Computed values

Calculations on SrCrO3 (space group P1) with r²SCAN+U yield an atomic volume of 11.8 A^3/atom.
Calculations on CsKSe (space group No. 74) with GGA-PBE yield a ΔHf of -0.99 eV per atom.
Calculations on La4GeTeS2Br2 (space group R3m) with r²SCAN+D4 yield an atomic volume of 32.3 A^3/atom.
With rev-vdW-DF2, we obtain for ordered ThSe0.5S1.5 (space group No. 31) an atomic volume of 22.9 A^3/atom.
With GGA-PBE, we obtain for NaMgSi (space group No. 129) a ΔHf of 0.04 eV per atom.
As measured, KAg2PS4 (I-42m) has an optical gap of 2.92 eV (at an unstated temperature, from a Tauc plot). With DD-r²SCANH with spin-orbit coupling, we obtain for KAg2PS4 (space group No. 121) a calculated Eg of 2.75 eV.
With r²SCAN+rVV10, we obtain for MoBr2Cl (space group No. 59) a calculated Eg of 1.92 eV.
Calculations on MoGaGe (space group No. 153) with r²SCAN yield a ΔHf of -0.14 eV per atom.
Calculations on KAs2Te (space group No. 62) (spin polarization neglected) with r²SCAN+rVV10 yield a ρ_calc of 4.07 g/cc and an atomisation energy per atom of 2.90 eV per atom.
Calculations on CsMn2AsTe (space group No. 107) with r²SCAN+rVV10 yield a maximum altermagnetic spin splitting of 0.76 eV, a mean altermagnetic band splitting of 0.317 eV and an energy by which the lowest altermagnetic ordering is favored over its best non-AM competitor of 1.7 meV per magnetic atom.
In the lab, As2O3 (P21/c) shows a volume of 15.41 Å³/atom (diffraction). With r²SCAN+D4, we obtain for claudetite (As2O3) (space group P21/c) an atomic volume of 15.2 A^3/atom.
With GGA-PBE, we obtain for NiHf2Te2 (space group R-3m) a net magnetization of 0.00 μ_B/atom.
With evGW0, we obtain for IrTeBr (space group No. 186) a calculated Eg of 1.97 eV.
Calculations on NaMnSe2 (space group No. 12) with r²SCAN yield an atomic volume of 21.6 A^3/atom.
With r²SCAN+U, we obtain for MgNi2Cl6 (space group No. 12) a ΔHf of -1.41 eV per atom.
With r²SCAN+U, with Eu²⁺ and U = 5 eV, we obtain for Eu2SiSe4 (space group No. 122) a r2SCAN+U band gap including 4f electrons of 1.89 eV.
With r²SCAN, we obtain for Na2PtBi (space group No. 216) a net magnetization of 0.00 μ_B/atom.
With r²SCAN+rVV10, we obtain for Tb2O2Te (space group I4/mmm) a ΔHf of -3.34 eV per atom.
Calculations on Ca4Gd2Mg3 (space group No. 139) with GGA-PBE yield a net magnetization of 0.00 μ_B/atom.
With GGA-PBE, we obtain for Lu2Hf2O7 (space group No. 8) a ΔHf of -3.44 eV per atom.
Calculations on Cs3MnH5 (space group No. 140) with r²SCAN yield a ΔHf of -0.26 eV per atom.
With r²SCAN+rVV10, we obtain for Ba2Pd (space group No. 164) an atomic volume of 45.7 A^3/atom.
Calculations on Co2As (space group No. 129) with r²SCAN yield a site magnetic moment (max.) of 1.68 μ_B, a saturation magnetic polarisation Js of 0.00 T, a modulus of the electron spin polarization P(EF) of 0.0 % and a FM stabilisation energy against the most favourable competing order of -51 meV per magnetic atom.
Calculations on W2TeSeS2 (space group No. 6) with r²SCAN+D4 yield a net magnetization of 0.00 μ_B/atom.